First-principles data

Co4Ta2O9 [P-3c1] | r2SCAN+U | bulk modulus 179 GPa; vs experiment: bulk modulus = 170.6 GPa (equation-of-state fit to high-pressure cell volumes)
Sc3MnRu2 [P4/mmm] | r²SCAN | bulk modulus 110 GPa
Zr3Cu4Ga4 [Immm] | r²SCAN | bulk modulus 135 GPa
Ca4Ir [I4_1/amd] | r²SCAN | bulk modulus 30 GPa